Calculated properties

1. Li2ClF (P4/mmm), (110) surface, 11.9 Å film: HSE06@PBE (remark: doubtful: the cells may differ in a second way, such as a distortion that only some of them made, so their differences needn't come from the stated change) theoretical energy gap 7.73 eV
2. PbCdTe₂(112̄0) surface (R3̄m, rhombohedral), 8.8 Å thick film: LDA theoretical energy gap 0.43 eV
3. Na₂LiF₃(101̄0) surface (P3̄m1, trigonal), 5.5 Å thick film: HSE06@PBE theoretical energy gap 7.81 eV
4. K₂PdH₄ (I4/mmm, tetragonal): PBE theoretical energy gap 2.72 eV
5. As₂Se₃ (C2/m, monoclinic), 2D form, number of layers: 1: HSE06@PBE theoretical energy gap 1.30 eV [expt.: bulk As2Se3 (amorphous): optical gap = 1.76 eV (300 K, liquid quenched)]
6. Sn₂SSe(112̄0) surface (R3̄m, rhombohedral), 8.3 Å thick film: PBE theoretical energy gap 0.93 eV
7. Ga₃P₂As (I4̄m2, tetragonal): PBE theoretical energy gap 1.41 eV
8. zinc blende AlP (F4̄3m, cubic): PBE theoretical energy gap 1.63 eV [expt.: band gap = 2.42 eV (cubic)]
9. zinc blende GaN(110) surface, 11.1 Å thick film: PBE theoretical energy gap 1.64 eV [expt.: bulk GaN (zincblende, F-43m): band gap = 3.3 eV (0 K, direct)]
10. CuPt-ordered InAlP2 (R3m), (11-20) surface, 4.0 Å film: HSE06@PBE theoretical energy gap 2.74 eV [expt.: Al0.5In0.5P (alloy, F-43m): smallest direct gap = 2.61 eV (film, 6e+17 carriers per cm³, p-type cladding layer in laser structure, photoreflectance)]
11. Ge₃Si(112̄0) surface (R3m, rhombohedral), 11.8-Å-thick slab passivated with hydrogen: HSE06@PBE theoretical energy gap 1.50 eV
12. Na₂S, (111) surface slab, around 11 Å in thickness: HSE06@PBE theoretical energy gap 3.37 eV
13. InAlO₃(100) surface (C2/m, monoclinic), 18.9 Å thick film: PBE0@PBE theoretical energy gap 4.86 eV
14. Ga2TeS (R3m): HSE06@PBE theoretical energy gap 1.13 eV
15. MgCd₃Se₂Te₂(112̄0) surface (P3m1, trigonal), 4.5 Å thick film: PBE theoretical energy gap 2.34 eV
16. In₂SeS (Pm, monoclinic): HSE06@PBE theoretical energy gap 1.30 eV
17. In₂AuSb₃ (Imm2, orthorhombic): PBEsol theoretical energy gap 0.00 eV
18. PtPdAuIn (Pmm2): PBE theoretical energy gap 0.00 eV
19. Sn₃GeS₈ (P2/m, monoclinic), 2D form, thickness of 2 layers: r2SCAN+D3(BJ) theoretical energy gap 1.50 eV
20. orthorhombic Sb2Se3 (Pnma), sheet, 2 layers: LDA theoretical energy gap 0.63 eV [expt.: bulk Sb2Se3 (orthorhombic, Pnma): band gap = 1.2 eV]
21. VNbS₄(100) surface (Cmmm, orthorhombic), 4.1 Å thick film: PBEsol theoretical energy gap 0.00 eV
22. cubic CdF₂: PBE0@PBE theoretical energy gap 5.72 eV [expt.: band gap = 8.0 eV (cubic fluorite)]
23. Hf2Si (I4/mcm): PBE theoretical energy gap 0.00 eV
24. Nb₃Se₂S₄ (P1, triclinic), 2D form, number of layers: 1: PBE+D3(BJ) theoretical energy gap 0.00 eV
25. CdTeMoO6 (P-421m): PBE0@PBE theoretical energy gap 5.35 eV [expt.: band gap = 3.59 eV (tetragonal)]
26. TaS(112̄0) surface (P6̄m2, hexagonal), 4.9 Å thick film: PBE theoretical energy gap 0.00 eV
27. Bi₄Sb₄SeS₃Te₈, 2D form: HSEsol theoretical energy gap 1.16 eV
28. NbC, (001) surface slab, ≈9 Å thick, Nb → Hf substitution at the outermost Nb sites: PBEsol theoretical energy gap 0.00 eV
29. Si3As3N (P63/m), (0001) surface, 7.7 Å film: r2SCAN theoretical energy gap 0.79 eV
30. Si₂GeO₆ (C2, monoclinic): GW (G₀W₀@PBE) theoretical energy gap 7.64 eV
31. TiS3 (P21/m): PBEsol theoretical energy gap 0.16 eV [expt.: optical gap = 1.0 eV (rounded literature value)]
32. SnSiO₄(110) surface (C222₁, orthorhombic), 15.8 Å thick film: revPBE+D3(BJ) theoretical energy gap 2.58 eV